DFT results

cubic Na3Sb (Fm-3m), +0.5% uniaxial strain along [001] by HSE06 → V/N 25.9 Å³/atom [expt.: unstrained Na3Sb (P63/mmc): volume 29.48 Å³/atom (diffraction)]
KRhF6 (R-3), at 5 GPa by r2SCAN → cell parameter a 7.078 Å, cell parameter along the c axis 6.857 Å, volumetric mass density 4.287 g cm⁻³, mean nearest-neighbour distance 1.964 Å, shortest Rh–neighbor distance in the first coordination shell 1.861 Å, longest Rh–neighbour distance in the first coordination sphere 1.861 Å [expt.: KRhF6 (R-3) at ambient pressure: a = 7.46 Å (powder XRD)]